crystal; space group; case; theory; remark; result; lab value
CdScAlSe2Te2; C2; -; PBEsol; -; volume per atom 30.0 Å³/atom; -
ZrSnSe2Te2; P2/m; -; r2SCAN+rVV10; -; "lattice parameter along the a axis 6.575 Å; unit-cell edge length b 3.870 Å; c 7.030 Å; ρ 5.801 g cm⁻³; mean nearest-neighbour distance 2.786 Å; β (conventional cell) 94.27 °"; -
Mg2NiAg; Fm-3m; -; LDA; -; volume per atom 15.0 Å³/atom; -
orthorhombic YAuSnS3; Cmcm; -; PET-MAD-S 1.6+D3(BJ) (machine-learned potential); -; "G_VRH 20.75 GPa; modulus of elasticity (Hill average) 54.89 GPa; VRH Poisson's ratio 0.323; longitudinal wave velocity of the polycrystalline aggregate 3.689 km/s; speed of sound (shear waves, polycrystal) 1.887 km/s; Debye temperature from elastic wave velocities 218.8 K"; -
tetragonal WPd2Pt; I4/mmm; -; PBEsol+DMFT; -; calculated energy band gap 0.00 eV; -
BaSrSnS4; P21/m; -; MS1; doubtful: it includes the strain energy of another functional's geometry; formation energy from the elements -1.54 eV/atom; -
trigonal Mo2WSi3C6; P3m1; -; PET-OMat-S (machine-learned potential); without LO-TO splitting; highest-frequency Γ mode without LO–TO splitting 828 1/cm; -
trigonal In6N4PAs; P3m1; (0001) biaxial strain, ε_∥ = +2%, ε_⊥ = 0; r2SCAN; -; mean in-plane stress σ_∥ (positive = tensile) 3.985 GPa; -
orthorhombic LaIrSi2; Cmcm; -; PBEsol; -; volume per atom 19.0 Å³/atom; -
cubic Mo4GaTe4Se4; F-43m; -; LDA; doubtful: the smearing may have much effect on the result; highest spin magnetic moment among all atomic sites 0.000 μ_B; -
monoclinic Fr3YLu2S6; C2/m; at 1 GPa; rMS-RPBEl; -; calculated smallest direct gap 2.768 eV; -
pyrite-type GeN2; Pa-3; -3% uniaxial strain along [111], other dimensions held; HSE06; -; "strong-absorption onset (α = 10 μm⁻¹) 5.477 eV; 589 nm reflectivity 16.64 %; real part of the complex refractive index at 589 nm 2.378; extinction coefficient at 589 nm 0.000; real part of the complex refractive index at 193 nm 2.934; extinction coefficient at 193 nm 0.333"; -
rutile (TiO2); -; -; MACE-MPA-0 (machine-learned potential); -; "C44 109.0 GPa; VRH Poisson's ratio 0.278"; C44 = 124 GPa (rutile, 298 K), Poisson's ratio = 0.27 (rutile, ceramic, fully dense)
trigonal Sr6IrO; P-31m; -; SevenNet-l3i5 (machine-learned potential); -; bulk modulus B 27 GPa; -
rock-salt LaN; Fm-3m; -; MACE-MPA-0 (machine-learned potential); -; volume per atom 18.6 Å³/atom; volume = 18.50 Å³/atom (diffraction)
tetragonal U2RhTl8; P4/mmm; -; PBEsol; -; lowest optical-branch frequency at the BZ center (negative for an imaginary mode) -79.17 1/cm; -
tetragonal YMnRh2; P4/mmm; -; PBEsol; -; total magnetic moment per atom 1.15 Bohr magnetons per atom; -
tetragonal MgWO4; I4_1/a; -; TASK; -; CBM effective mass 1.95 m₀; -
Ba2SrHf3O9; P4/mmm; -; r2SCAN; -; "lattice parameter along the a axis 4.144 Å; c 12.43 Å; ρ 8.102 g cm⁻³; mean nearest-neighbour distance 2.236 Å; min. Hf–1NN distance 2.037 Å; largest Hf–ligand distance in the first coordination shell 2.094 Å"; -
C17H22B10; P-1; at 1 GPa; r2SCAN+D3(BJ); -; calculated energy band gap 1.99 eV; -
tetragonal VMnAl2; P4/mmm; (001) plane strained biaxially by -1.5%; LDA; -; calculated energy band gap 0.00 eV; -
ScIrCoGe; F-43m; at 15 GPa; LDA; -; volume per atom 12.9 Å³/atom; -
MgZnO2; I-42d; +0.75% biaxial strain in the (001) plane; PBEsol; -; volume per atom 11.9 Å³/atom; -
Ti2CuAl; P21/m; -2.4% uniaxial strain along [100]; EAM (force field); -; "strain energy 0.730 meV/atom; uniaxial tensile stress (negative in compression) -0.632 GPa"; -
tetragonal ordered Mo0.5W0.5; P4/nmm; -; r2SCAN; -; "density of states within about 0.2 eV of the Fermi energy 0.481 states/eV per atom; average Fermi velocity 5.356 10⁵ m/s"; -
rhombohedral Li3MoO3H3; R3; -; RPA@r2SCAN; doubtful: it includes the strain energy of another functional's geometry; formation energy from the elements -1.23 eV/atom; -
tetragonal NiPt3; P4/mmm; -; WC; not the ground state; volume per atom 14.1 Å³/atom; -
tetragonal CoCuO4; I4_1md; at 12 GPa; HSE03; -; calculated energy band gap 0.00 eV; -
tetragonal FePd2Cu; I4/mmm; ↑↓↑↓ spin order; PBEsol; -; "highest spin magnetic moment among all atomic sites 3.172 μ_B; total energy with respect to the ferromagnetically initialised state 148.2 meV per Fe atom; density of states within about 0.4 eV of the Fermi energy 0.824 states/eV per atom"; -
tetragonal Mo2FePt9; P4/mmm; -; BLYP; doubtful; "density of states within about 0.4 eV of the Fermi energy 1.094 states/eV per atom; spin polarisation in the vicinity of the Fermi level -36.52 %; highest spin magnetic moment among all atomic sites 3.146 μ_B"; -
trigonal NiAgAl4; P3m1; -; PBEsol; -; volume per atom 14.8 Å³/atom; -
La2Zr2O7; C2/m; -3% biaxial strain in the (001) plane; PBEsol; -; CBM effective mass 0.55 m₀; -